{"compound": "B2 PtAl", "system": "(110) face, film 6.5 angstroms in thickness", "method": "vdW-DF-cx", "N(E) within ~0.2 eV of E_F [states/eV per atom]": 0.418}
{"compound": "Zr2TiMoC4", "space_group": "P-1", "system": "P substituting for C (next to 2 Mo, 1 Ti and 3 Zr), 1 in 16", "method": "r²SCAN+SOC", "remark": "doubtful: it includes the strain energy of another functional's geometry", "substitution energy [eV]": 0.36}
{"compound": "LaCrAs2", "system": "(11-20)-cut slab, slab thickness of about 8 Å, surface indexed in the ordered cell", "method": "PBEsol", "electron work function [eV]": 3.64}
{"compound": "Sc5ZrAu4", "space_group": "P4/mmm", "method": "PBEsol", "remark": "without LO-TO splitting", "maximum zone-center phonon frequency (no LO-TO splitting) [cm-1]": 244}
{"compound": "Pd7Au3", "space_group": "#12", "system": "(100) face, film 14.0 angstroms in thickness", "method": "MACE-MPA-0 (machine-learned potential)", "surface energy per unit area [J m-2]": 1.40}
{"compound": "Ni5O8", "space_group": "#12", "system": "(100) face, film 9.0 angstroms in thickness", "method": "PBEsol", "remark": "not the ground state", "net spin moment [μB per atom]": 0.26}
{"compound": "Pt3Ag2", "space_group": "#166", "system": "(10-11) face, film 9.6 angstroms in thickness", "method": "vdW-DF-C09", "N(E) within ~0.2 eV of E_F [states/eV per atom]": 0.988}
{"compound": "KBiS2", "space_group": "P-3m1", "method": "sX-LDA", "computed band gap E_g [eV]": 1.55, "measured": "KBiS2 (R-3m): band gap 1.55 eV (powder, diffuse reflectance)"}
{"compound": "La3PdGa3Ge2", "space_group": "#189", "method": "MS0", "computed band gap E_g [eV]": 0.00}
{"compound": "MgZrGa6", "space_group": "#123", "system": "neutral Mg on the Ga site (site 1 of 2), 32 atoms per supercell", "method": "r2SCAN", "mean outward displacement of first-shell atoms from the defect site [Å]": 0.017, "maximum atomic displacement in the host lattice [Å]": 0.115}
{"compound": "Mg4IrPdIn2", "space_group": "#187", "method": "MACE-MPA-0 (machine-learned potential)", "Hill-averaged shear modulus G_H [GPa]": 25.56, "Young's modulus (Voigt–Reuss–Hill average) [GPa]": 68.52, "C11 [GPa]": 120.0, "C12 [GPa]": 85.41, "C13 [GPa]": 28.49, "C33 [GPa]": 126.7}
{"compound": "SrLa2", "space_group": "#139", "method": "AM05", "remark": "without LO-TO splitting", "maximum zone-center phonon frequency (no LO-TO splitting) [cm-1]": 111}
{"compound": "Fe6Co5Ni", "system": "(10-10) film, about 10 Å thick ({211} on the underlying cubic axes)", "method": "HSE12s", "computed band gap E_g [eV]": 0.00}
{"compound": "Sr2ZrSnO6", "space_group": "#14", "system": "(010) face, film 11.5 angstroms in thickness", "method": "r²SCAN+D3(BJ)-ATM", "surface energy per unit area [J m-2]": 1.57}
{"compound": "Ni8ZnSi2", "space_group": "Immm", "system": "(010) surface, 9.3 Å film", "method": "PBEsol", "electron work function [eV]": 5.04}
{"compound": "MgPb3S4", "space_group": "C2/m", "system": "neutral Pb vacancy (site 3 of 3), 48-atom cell, from the pure elements", "method": "PET-OMat-S (machine-learned potential)", "formation energy [eV]": 1.49}
{"compound": "La2NiSn4", "space_group": "Amm2", "system": "(110) surface, 6.4 Å film", "method": "r2SCAN", "surface energy per unit area [J m-2]": 0.85}
{"compound": "La2C2N4O", "space_group": "#15", "system": "P substitutional on O, substitution level 1/6", "method": "r2SCAN", "substitution energy [eV]": 7.29}
{"compound": "ZrNb2MoN4", "space_group": "#156", "method": "PET-MAD-S 1.6 (machine-learned potential)", "Hill-averaged shear modulus G_H [GPa]": 157.5, "Young's modulus (Voigt–Reuss–Hill average) [GPa]": 389.7, "C11 [GPa]": 462.0, "C12 [GPa]": 173.3, "C13 [GPa]": 104.8, "C33 [GPa]": 532.2}
{"compound": "ZnWO4", "space_group": "P2/c", "system": "Fe substituting for Zn, 1 in 4", "method": "r²SCAN+rVV10", "substitution energy [eV]": 0.62}
{"compound": "KMgZn3Bi3", "space_group": "#160", "method": "HSE06", "remark": "doubtful: it includes the strain energy of another functional's geometry", "E_form [eV atom⁻¹]": -0.18}
{"compound": "FeIr2", "space_group": "#164", "system": "Ru substitutional on Fe, substitution level 1/9", "method": "PBEsol", "substitution energy [eV]": 0.18}
{"compound": "Hf4Zr3C2N5", "space_group": "#8", "system": "P substitutional on C (next to 3 Hf and 3 Zr), substitution level 1/6", "method": "PET-OMAD-S (machine-learned potential)", "substitution energy [eV]": 0.84}
{"compound": "Bi2SbAs5Te6", "space_group": "#6", "method": "PBEsol+D3(BJ)", "remark": "doubtful: it includes the strain energy of another functional's geometry", "mixing energy relative to Bi3As5Te6 and Sb3As5Te6 in the Pm structure [meV atom⁻¹]": 0.522}